DFT results

We ran r²SCAN on half-Heusler TiNiSn [F-43m] and found that its average volume per atom is 17.2 Å3/atom. In experiments on it, the volume is 17.44 Å³/atom (diffraction).

When orthorhombic Ba3Ni3As4 [Fmmm] is calculated with r²SCAN, the average volume per atom is 24.6 Å3/atom.

We ran r²SCAN on Fe2Co2B [Cmcm] and found that its magnetic moment per atom is 1.77 Bohr magnetons per atom.

We ran r2SCAN+rVV10 on orthorhombic BeGa2Te2 [Pnna] and found that its formation energy from the elements is -0.29 eV per atom.